Calculated properties

1. Bi2 Mg1 Ti1 Zr2 (Immm, no. 71): GGA-PBE unit-cell edge length a 4.170 angstrom, cell parameter along the b axis 4.446 angstrom, lattice parameter c 14.92 angstrom, ρ 8.073 g/cc, mean NN distance 2.992 angstrom, shortest interatomic distance 2.968 angstrom
2. PdNiSi2 (P21/m): GGA-PBE unit-cell edge length a 5.409 angstrom, cell parameter along the b axis 3.410 angstrom, lattice parameter c 5.938 angstrom, ρ 6.710 g/cc, mean NN distance 2.352 angstrom, conventional unit cell angle β 90.47 deg
3. rutile IrO2: GGA-PBEsol unit-cell edge length a 4.485 angstrom, lattice parameter c 3.164 angstrom; vs experimental value: a = 4.49, c = 3.14 Å (rutile)
4. C1 N1 Nb1 Ti1 (R3m, no. 160): GGA-PBEsol unit-cell edge length a 3.061 angstrom, lattice parameter c 15.10 angstrom
5. Al3 N4 Y1 (Cm, no. 8), substitutional C impurity at the N site (site 3 of 8), with 6.25% carbon: GGA-PBEsol unit-cell edge length a 21.32 angstrom, cell parameter along the b axis 3.276 angstrom, lattice parameter c 5.788 angstrom, mean dopant–neighbour distance over the 3 closest atoms 2.001 angstrom, change in average atomic volume 0.815 %
6. PtCuAl4 (P4/mmm): GGA-PBEsol unit-cell edge length a 4.115 angstrom, lattice parameter c 5.825 angstrom
7. Bi2 Ni1 Pt1 Y2 (R3m, no. 160), substitutional Au impurity at the Ni site, 1 out of 4: GGA-PBE unit-cell edge length a 4.728 angstrom, lattice parameter c 23.16 angstrom, mean dopant–neighbour distance over the 8 closest atoms 2.962 angstrom, change in average atomic volume 2.626 %
8. Ge3 Si2 Sn1 (P1, no. 1), substitutional Ga impurity at the Sn site (site 2 of 2), 1 out of 4: GGA-PBEsol unit-cell edge length a 3.971 angstrom, cell parameter along the b axis 7.057 angstrom, lattice parameter c 10.69 angstrom, mean dopant–neighbour distance over the 4 closest atoms 2.436 angstrom, change in average atomic volume -2.115 %
9. NbW2MoSe8 (Pmm2), Cl substituting for Se (next to 2 Mo and 1 W), 1 in 16: PBE+D3(BJ) unit-cell edge length a 3.307 angstrom, cell parameter along the b axis 12.50 angstrom, lattice parameter c 5.728 angstrom, mean dopant–neighbour distance over the 3 closest atoms 2.472 angstrom, change in average atomic volume -1.702 %
10. Ti2AlSi3 (Amm2): GGA-PBEsol unit-cell edge length a 3.590 angstrom, cell parameter along the b axis 3.596 angstrom, lattice parameter c 13.35 angstrom, ρ 3.987 g/cc, mean NN distance 2.525 angstrom, shortest interatomic distance 2.454 angstrom
11. In1 N1 (F-43m, no. 216): GGA-PBE unit-cell edge length a 5.052 angstrom, ρ 6.638 g/cc, mean NN distance 2.187 angstrom, N–neighbour distance averaged over the 4 closest atoms 2.187 angstrom; vs experimental value: a = 4.98 Å (3C, 298 K), density 6.97 g/cm³ (cubic, X-ray)
12. ordered Cd0.5Zn1.5SnO4 (Imm2, no. 44): GGA-PBEsol unit-cell edge length a 6.107 angstrom, cell parameter along the b axis 6.334 angstrom, lattice parameter c 8.881 angstrom
13. ordered LiTa0.5Nb0.5O3 (R3, no. 146), substitutional W impurity at the Ta site, 1 out of 4: GGA-PBEsol unit-cell edge length a 5.142 angstrom, lattice parameter c 13.76 angstrom, mean dopant–neighbour distance over the 6 closest atoms 1.941 angstrom, change in average atomic volume -0.123 %
14. ordered Mg0.25Cd0.25Zn0.5O (P3m1, no. 156): DFT-LDA unit-cell edge length a 3.272 angstrom, lattice parameter c 10.73 angstrom
15. paraelectric SbSI (Pnma, no. 62): r2SCAN+D3(BJ) unit-cell edge length a 8.639 angstrom, cell parameter along the b axis 4.081 angstrom, lattice parameter c 10.25 angstrom; vs experimental value: a = 8.49, b = 4.16, c = 10.1 Å (diffraction, on the paper's own axes)
16. BeZnSe2 (P3m1): GGA-PBEsol unit-cell edge length a 3.798 angstrom, lattice parameter c 6.290 angstrom
17. ordered Ta0.5Nb0.5Al3 (P4/mmm, no. 123), substitutional Zn impurity at the Al site (next to 8 Al and 4 Ta), with 16.7% zinc: GGA-PBE unit-cell edge length a 3.845 angstrom, lattice parameter c 8.654 angstrom, mean dopant–neighbour distance over the 12 closest atoms 2.820 angstrom, change in average atomic volume -0.051 %
18. ordered Cd0.5Hg0.5Se0.5Te0.5 (R3m, no. 160), substitutional Al impurity at the Cd site, 1 out of 7: GGA-PBEsol unit-cell edge length a 4.466 angstrom, lattice parameter c 21.78 angstrom, mean dopant–neighbour distance over the 4 closest atoms 2.583 angstrom, change in average atomic volume -0.503 %
19. Br1 Y1 (P-3m1, no. 164): r2SCAN+D3(BJ) unit-cell edge length a 3.761 angstrom, lattice parameter c 9.986 angstrom, ρ 4.583 g/cc, mean NN distance 2.908 angstrom, mean layer spacing 9.986 angstrom
20. Br1 In1 (Cmcm, no. 63), substitutional S impurity at the Br site, 1 out of 12: rev-vdW-DF2 unit-cell edge length a 4.555 angstrom, cell parameter along the b axis 12.23 angstrom, lattice parameter c 4.395 angstrom, mean dopant–neighbour distance over the 5 closest atoms 2.856 angstrom, change in average atomic volume -4.944 %
21. Al3 Cu1 (C2/m, no. 12): r²SCAN unit-cell edge length a 9.039 angstrom, cell parameter along the b axis 2.771 angstrom, lattice parameter c 4.783 angstrom
22. C1 Ga2 S1 (P3m1, no. 156), +2% biaxial strain in the (0001) plane, indexed on the ordered cell: GGA-PBE unit-cell edge length a 3.607 angstrom, lattice parameter c 6.187 angstrom
23. Ge2 In1 S5 Sb1 (P3m1, no. 156): rVV10 unit-cell edge length a 3.910 angstrom, lattice parameter c 15.42 angstrom, ρ 4.410 g/cc, mean NN distance 2.689 angstrom, mean layer spacing 15.42 angstrom
24. CsSeO4 (I41/amd): GGA-PBEsol unit-cell edge length a 5.714 angstrom, lattice parameter c 14.60 angstrom, ρ 3.846 g/cc, mean NN distance 1.897 angstrom, shortest interatomic distance 1.658 angstrom